Calculated properties

PET-OMAD-S (machine-learned potential) gives PtPd2NiGe4 in Pm (-1.5% biaxial strain in the (001) plane) a ΔE vs. the undeformed cell of 3.978 meV atom⁻¹ and an average in-plane stress (tensile positive) of -2.830 GPa.

Measurements on RuSb2 (Pnnm) find a Debye temperature of 359 K (single crystal, calorimetric, specific heat). PET-MAD-S 1.6 (machine-learned potential) gives marcasite-type ruthenium diantimonide a G_Hill of 83.53 GPa, a Young's modulus (Voigt–Reuss–Hill average) of 202.5 GPa, a Hill-averaged Poisson ratio of 0.212, a polycrystalline longitudinal sound velocity of 5.083 km/s, a vt (polycrystal) of 3.073 km/s and an elastic-constant Debye temperature TD of 363.3 K.

WC gives SnSi5 in P3m1 an E_form of 0.10 eV per atom.

SevenNet-0+D3(BJ) (machine-learned potential) gives ordered CuIn0.5Al0.5O2 in #10 (uniaxial [010] strain of +1.5%, laterally clamped) a ΔE vs. the undeformed cell of 1.536 meV atom⁻¹ and a uniaxial stress (tension positive) of 2.694 GPa.

PBEsol gives rutile germanium dioxide in #136 (ε_biax = +1% in the (001) plane) a strain component in the direction normal to (001) of -0.611 %.

PBE gives Ni4GeSi in P-6m2 (at 2.5 GPa) a N(E) within ~0.2 eV of EF of 0.574 states/eV per atom.

PBEsol gives Rb3CuO2 in #14 an electron effective mass m* of 0.72 mₑ.

CHGNet 0.3.0+D3(BJ) (machine-learned potential) predicts that ordered W0.5Mo0.5SSe in #156 (ε_biax = +2% in the (0001) plane) has a ΔE vs. the undeformed cell of 9.300 meV atom⁻¹ and an average in-plane stress (tensile positive) of 3.971 GPa.